formula; space group; case; measured; functional; remark; result
monoclinic palladium bromide; No. 15; calculated at 600 K; -; r²SCAN+rVV10; -; "50% thermal conductivity accumulation frequency 70 cm^-1; 90% thermal conductivity accumulation frequency 111 cm^-1"
orthorhombic Cs2Se3; No. 36; -; -; r²SCAN+rVV10; -; "pressure dependence ∂νi/∂P of the highest-frequency vibration -0.3 cm-1/GPa; mode Grüneisen parameter γ of the highest optical phonon -0.02; smallest Gruneisen parameter of phonon modes at 50 cm-1 and above -0.2; B 14 GPa"
Sr3Te2S; P-3m1; -; -; r²SCAN + spin-orbit coupling; -; "Sa (undoped, 900 K) -279 uV/K; Sc (undoped, 900 K) -899 uV/K"
monoclinic ScP5; No. 11; -; -; DFT-r2SCAN; -; "rms vibrational amplitude of scandium along a single axis at T = 298 K 0.080 Å; rms vibrational amplitude of phosphorus along a single axis at T = 298 K 0.080 Å"
tetragonal Mg4MnTe4S; No. 82; -; -; r²SCAN+rVV10 and HSE06; -; low-frequency dielectric constant 7.4
orthorhombic MgHgSe2; No. 31; -; -; r²SCAN+rVV10 and r²SCAN; -; "second-order elastic constant C44 11.3 GPa; second-order elastic constant C55 12.9 GPa; second-order elastic constant C66 13.7 GPa"
monoclinic AgAlCl5; No. 15; calculated at 300 K; -; r²SCAN+rVV10; -; "κL along a 0.43 W/mK; LTC along the b-axis 0.45 W/mK; phonon thermal conductivity parallel to c 0.84 W/mK"
hexagonal MgMoN2; No. 194; inner-shell 3d electrons of Mo atoms, reference: molybdenum, in space group 229; -; DFT-r2SCAN; -; "core-level-to-VBM binding energy difference 229.71 eV; XPS chemical shift 1.81 eV; core-level shift excluding final-state screening 1.37 eV; final-state part of the XPS binding energy shift 0.45 eV"
BaAg2GeSe2S2; C2; -; -; DFT-HSE06; -; "high-frequency dielectric constant ε∞ 6.13; RI 2.48; birefringence 0.199; optical reflectivity at photon energies below Eg 0.180; αel 29.9 Å³ per formula unit"
orthorhombic Cd2GeAs4; No. 62; p-type conduction; -; r²SCAN + spin-orbit coupling; The undoped crystal's own electrons and holes change the coefficient by 10 μV/K or more up to 10¹⁸ per cm³ at 600 K and up to 10¹⁹ at 900 K, and the second set's often at heavier doping and lower temperature too. Those values, of which some even have their sign reversed, hang on the gap, and on giving electrons and holes the same relaxation time. r2SCAN usually makes a gap too narrow. HSE06 gives these bands a gap of 0.66 eV; "maximum PF/τ at 300 K with a Seebeck coefficient of at least 100 μV/K in magnitude 3.3 ×10¹⁰ W/(m K² s); maximum PF/τ at 600 K with a Seebeck coefficient of at least 100 μV/K in magnitude 18 ×10¹⁰ W/(m K² s)"
tetragonal La2MoO6; No. 142; -; -; DFT-r2SCAN; -; "max. phonon frequency 916 cm^-1; average phonon frequency 333 cm^-1; Debye temperature from the first moment of the phonon density of states 638 K; widest gap in the phonon density of states 221 cm^-1; phonon zero-point energy EZP 61.8 meV per atom; constant-volume specific heat capacity at 298 K 0.376 J g⁻¹ K⁻¹"
monoclinic tellurium dioxide; No. 5; calculated at 300 K; -; DFT-r2SCAN; -; "κ-weighted median phonon group velocity for transport along the least conductive direction 1.8 km s⁻¹; median lifetime of heat-carrying phonons along the direction of lowest thermal conductivity 2.9 ps"
C11b Ti2Pd; -; -; -; DFT-r2SCAN; -; "superconducting Tc (mu* = 0.10) 0.00 K; superconducting Tc (mu* = 0.16) 0.00 K"
monoclinic InTeSe3; No. 11; -; -; HSE06 + spin-orbit coupling; -; "Seebeck coefficient α without doping (third most conductive axis, T = 300 K) 68 uV/K; Seebeck coefficient α without doping (third most conductive axis, T = 600 K) 190 uV/K; Seebeck coefficient α without doping (third most conductive axis, T = 900 K) 214 uV/K"
hexagonal Ba2CrNbO6; No. 194; -; -; r²SCAN+U; -; "max. phonon frequency 805 cm^-1; average phonon frequency 321 cm^-1; Debye temperature from the first moment of the phonon density of states 617 K; widest gap in the phonon density of states 40 cm^-1; phonon zero-point energy EZP 59.8 meV per atom; constant-volume specific heat capacity at 298 K 0.386 J g⁻¹ K⁻¹"
TaOF3; Cmcm; at 300 K; -; r²SCAN+rVV10; -; "lattice thermal conductivity κL 5.9 W/mK; lattice thermal conductivity κl in the absence of isotopic disorder 5.9 W/mK; lattice thermal conductivity κL for 100 nm grains 5.1 W/mK; thermal diffusivity of the lattice 2.3 mm²/s; constant-volume heat capacity 2.59 MJ/(m³ K); heat-capacity-weighted anharmonic phonon linewidth as a percentage of frequency 3.2"
orthorhombic HgZn3O4; No. 31; -; -; DFT-r2SCAN; -; mean atomic volume 13.1 Å^3/atom
monoclinic iron germanide; -; -; FeGe (P213): volume 12.89 Å³/atom (diffraction); DFT-r2SCAN; -; mean atomic volume 14.2 Å^3/atom
hexagonal ThRh2; No. 194; electrons in the conduction band; -; HSE06 + spin-orbit coupling; -; "peak τ-scaled power factor σS²/τ at 300 K 0.071 ×10¹⁰ W/(m K² s); peak τ-scaled power factor σS²/τ at 600 K 0.76 ×10¹⁰ W/(m K² s); peak τ-scaled power factor σS²/τ at 900 K 2.0 ×10¹⁰ W/(m K² s)"
rhombohedral Ge2TeSe; No. 160; electrons in the conduction band; -; r²SCAN + spin-orbit coupling; The undoped crystal's own electrons and holes change the coefficient by 10 μV/K or more up to 10¹⁸ per cm³ at 300 K, up to 10¹⁹ at 600 K and up to 10²⁰ at 900 K, and the second set's often at heavier doping and lower temperature too. Those values hang on the gap, and on giving electrons and holes the same relaxation time. r2SCAN usually makes a gap too narrow. HSE06 gives these bands a gap of 0.30 eV; "peak τ-scaled power factor σS²/τ at 300 K 14 ×10¹⁰ W/(m K² s); peak τ-scaled power factor σS²/τ at 600 K 40 ×10¹⁰ W/(m K² s); peak τ-scaled power factor σS²/τ at 900 K 75 ×10¹⁰ W/(m K² s)"
monoclinic Sr2Cu(PO4)2; No. 12; calculated at 300 K; -; DFT-r2SCAN; -; "median mean free path of heat-carrying phonons 15 nm; median group speed of heat-conducting phonon modes 2.7 km s⁻¹; τ_median of heat-conducting phonons 4.8 ps"
marcasite-type ruthenium ditelluride; -; -; -; r²SCAN + spin-orbit coupling; The undoped crystal's own electrons and holes change the coefficient by 10 μV/K or more up to 10¹⁸ per cm³ at 600 K and up to 10¹⁹ at 900 K, and the second set's often at heavier doping and lower temperature too. Those values hang on the gap, and on giving electrons and holes the same relaxation time. r2SCAN usually makes a gap too narrow. HSE06 gives these bands a gap of 0.97 eV; "σcc/τ at zero doping and T = 300 K 0.00025 ×10¹⁸ per Ω m s; σcc/τ at zero doping and T = 600 K 0.061 ×10¹⁸ per Ω m s; σcc/τ at zero doping and T = 900 K 0.51 ×10¹⁸ per Ω m s"
orthorhombic La2HfO5; No. 62; calculated at 300 K; -; DFT-r2SCAN; -; "κL along a 3.8 W/mK; LTC along the b-axis 8.7 W/mK; phonon thermal conductivity parallel to c 3.8 W/mK"
monoclinic Ba2PrRuO6; No. 12; -; -; DFT-r2SCAN; -; "rms vibrational amplitude of barium along a single axis at T = 298 K 0.097 Å; rms vibrational amplitude of praseodymium along a single axis at T = 298 K 0.067 Å; rms vibrational amplitude of ruthenium along a single axis at T = 298 K 0.057 Å; rms vibrational amplitude of oxygen along a single axis at T = 298 K 0.111 Å"